When C2H8ClNOSi (P-1) is calculated with r2SCAN+D3(BJ) (remark: doubtful), the mean atomic volume is 10.5 A^3/atom.

When TiZnBi (I4/mmm) is calculated with DFT-PBEsol, the mean atomic volume is 19.8 A^3/atom.

We ran DFT (LDA) on C4Cl6 (R-3m) (at 4.5 GPa) and found that its mean atomic volume is 16.6 A^3/atom.

We ran SevenNet-0 (machine-learned potential) on MoRuCo2 (I4/mmm) (remark: doubtful: it relaxed to a cell whose proportions differ from the given one's by over 8%) and found that its mean atomic volume is 12.6 A^3/atom.

We ran MACE-MPA-0 (machine-learned potential) on CrPd6Au2 (C2/m) and found that its mean atomic volume is 15.9 A^3/atom.

When Gd2Pd6In intermetallic (P-3m1) (-1.5% uniaxial strain along [0001]) is calculated with PET-OMat-S (machine-learned potential), the mean atomic volume is 19.4 A^3/atom.

When Ca2WTiO6 (calcium tungsten titanium oxide) (C2/m) is calculated with DFT-PBEsol, the mean atomic volume is 11.5 A^3/atom.

When In6AlP7 (R3m) is calculated with DFT-PBEsol, the mean atomic volume is 24.7 A^3/atom.

When Ni2AgCuIn2 intermetallic (P3m1) is calculated with MACE-MPA-0 (machine-learned potential), the mean atomic volume is 15.6 A^3/atom.

We ran rev-vdW-DF2 on Cr2Se2ClI (Pmm2) (+2% biaxial strain in the (001) plane) and found that its mean atomic volume is 24.6 A^3/atom.

We ran rev-vdW-DF2 on Sn4S5Te3 (P3m1) (+2% uniaxial strain along [1-100]) and found that its mean atomic volume is 26.3 A^3/atom.

We ran HSE12s on CrCoPt2 intermetallic (P4/mmm) (remark: doubtful: the cell isn't fully relaxed) and found that its mean atomic volume is 14.5 A^3/atom. In experiments on CrCoPt2 (P4/mmm), the volume is 13.66 Å³/atom (diffraction).

We ran PET-MAD-S 1.6+D3(BJ) (machine-learned potential) on C6H2Cl4 (P2_1/c) (remark: doubtful: it relaxed to a cell whose proportions differ from the given one's by over 8%) and found that its mean atomic volume is 16.0 A^3/atom. In experiments on C6H2Cl4 (P21/c), the volume is 15.79 Å³/atom (200 K, diffraction).

We ran r2SCAN+D3(BJ) on C16H24Cl2N2O4 (P-1) (-2% biaxial strain in the (001) plane) and found that its mean atomic volume is 8.3 A^3/atom. In the lab, unstrained C16H24Cl2N2O4 (P-1) shows a volume of 8.71 Å³/atom (100 K, diffraction).

When Ca3HfGeO7 (I4mm) is calculated with DFT-r2SCAN, the mean atomic volume is 12.6 A^3/atom.

We ran TM on Zr6PdGa intermetallic (Pm-3) and found that its mean atomic volume is 20.2 A^3/atom.

We ran r2SCAN+D3(BJ) on ordered WS1.5Se0.5 (P3m1) and found that its mean atomic volume is 18.8 A^3/atom.

We ran SCAN+rVV10 on YAg intermetallic (Cmcm) and found that its mean atomic volume is 24.0 A^3/atom. As measured, YAg (Pm-3m) has a volume of 23.52 Å³/atom (diffraction).

When Pd3Cu2AgIn2 intermetallic (R3m) is calculated with SevenNet-0 (machine-learned potential), the mean atomic volume is 16.1 A^3/atom.

We ran DFT-r2SCAN on ordered Cd0.5Hg0.5S (P4/mmm) and found that its mean atomic volume is 20.8 A^3/atom.

When FrCsPtH2 (P4/nmm) is calculated with DFT-r2SCAN, the mean atomic volume is 27.1 A^3/atom.

When VSn2S4Se2 (Cm) (spins ferromagnetic) is calculated with rVV10, the mean atomic volume is 23.6 A^3/atom.

When BaCuPSe4 (I-4) is calculated with r2SCAN0, the mean atomic volume is 30.0 A^3/atom.

When MgMn4Ga3 intermetallic (R-3m) is calculated with DFT-r2SCAN, the mean atomic volume is 15.0 A^3/atom.

When Ca4GaTaO8 (calcium gallium tantalum oxide) (Cmmm) is calculated with DFT-PBEsol, the mean atomic volume is 12.7 A^3/atom.

When Co3Ni7 intermetallic (Amm2) (-1% uniaxial strain along [100]) is calculated with EAM (force field), the mean atomic volume is 11.6 A^3/atom.

When CrCu2Pd intermetallic (Fm-3m) is calculated with DFT (LDA) (remark: not the ground state), the mean atomic volume is 12.5 A^3/atom.

We ran DFT-PBEsol on CuMnO2 (copper manganese oxide) (P-1) (+2% biaxial strain in the (001) plane) and found that its mean atomic volume is 11.5 A^3/atom. Measurements on unstrained CuMnO2 (C2/m) find a volume of 11.38 Å³/atom (diffraction).

When antiperovskite Sc3InN (at 4.5 GPa) is calculated with DFT-r2SCAN, the mean atomic volume is 17.1 A^3/atom. Measurements on Sc3InN (Pm-3m) at ambient pressure find a volume of 17.60 Å³/atom (diffraction).

When Mo3Ga2 (P4/mbm) is calculated with PET-OMat-S (machine-learned potential), the mean atomic volume is 15.4 A^3/atom.

When indium disilicate (In2Si2O7) (Fd-3m) (+2% biaxial strain in the (001) plane) is calculated with DFT-r2SCAN, the mean atomic volume is 9.8 A^3/atom. Experimentally, unstrained In2Si2O7 (C2/m) has a volume of 11.89 Å³/atom (300 K, diffraction).

We ran DFT-PBEsol on Ti5Ru3 (P4/mmm) (+1.6% biaxial strain in the (100) plane) and found that its mean atomic volume is 14.9 A^3/atom.